DFT results

We ran revTPSS on Ge3 N8 Si3 (P-6, hexagonal) (-3% biaxial strain parallel to (0001)) and found that its calculated E_g is 3.50 eV.
We ran DFT-PBEsol on the Nb-Cu-Al compound Nb₂CuAl (Pmmm, orthorhombic) (-1% biaxial strain parallel to (001)) and found that its calculated E_g is 0.00 eV.
When hafnium titanium oxide (HfTi₃O₈) (Pm, monoclinic) (+2% biaxial strain parallel to (001)) is calculated with HSEsol, the calculated E_g is 4.23 eV.
We ran WC on Ge1 Ni1 W1 (Amm2, orthorhombic) (with the lattice vectors of WGeSi) and found that its calculated E_g is 0.00 eV.
When trigonal Ge₂Bi₂Te₅ is calculated with GW (G0W0@PBEsol), the calculated E_g is 0.85 eV.
We ran HSEsol on Y2ScAlO6 (P-6m2) (-0.5% biaxial strain in the (0001) plane) and found that its calculated E_g is 4.82 eV.
We ran revPBE on C2 La6 Si1 Zn1 (P4/mmm, tetragonal) and found that its calculated E_g is 0.00 eV.
We ran PBEsol0 on titanium oxide (TiO₂) (P4₂/mnm, tetragonal) (with the lattice vectors of HfO₂) and found that its calculated E_g is 3.62 eV. When unstrained TiO2 (rutile, P42/mnm) is measured, the band gap is 3.0 eV (direct).
We ran PBE0@PBE on rock-salt PbTe (Fm-3m, cubic) (under uniaxial strain of +2.4% in the [001] direction) and found that its calculated E_g is 1.61 eV. In the lab, unstrained PbTe (Fm-3m) shows a band gap of 0.32 eV (direct).
We ran HSE06@PBE on barium tin hafnium oxide (BaSnHf₂O₆) (Pmm2, orthorhombic) and found that its calculated E_g is 4.21 eV.
We ran HSE06@PBE on Ge1 Mg2 O6 Si1 (R3, rhombohedral) and found that its calculated E_g is 6.69 eV.
We ran GW (G0W0@PBE) on wurtzite ZnS (P6₃mc, hexagonal) (strained +3.6% in shear between [11-20] and [1-100]) and found that its calculated E_g is 3.13 eV. Experiment gives unstrained ZnS (2H, P63mc) a band gap of 3.91 eV (2 K, gap at Gamma).
When indium gallium nitride (In₂Ga₃N₅) (C2, monoclinic) is calculated with DFT-PBEsol, the calculated E_g is 0.63 eV. In the lab, In2Ga3N5 (alloy, P63mc) shows a band gap of 2.05 eV (film, optical transmission).
When cotunnite (PbCl₂) (Pnma, orthorhombic) (+2.25% biaxial (010) strain at constant perpendicular cell length) is calculated with PBE0@PBE, the calculated E_g is 5.50 eV. As measured, unstrained PbCl2 (orthorhombic, Pnma) has a band gap of 4.88 eV (298 K).
When Mo1 S3 Se1 W1 (P3m1, trigonal) (at 1 GPa) is calculated with PBE0@PBE, the calculated E_g is 1.78 eV.
We ran HSE06@PBE on magnesium lanthanum sulfide (MgLa₂S₄) (Fd-3m, cubic) and found that its calculated E_g is 2.60 eV.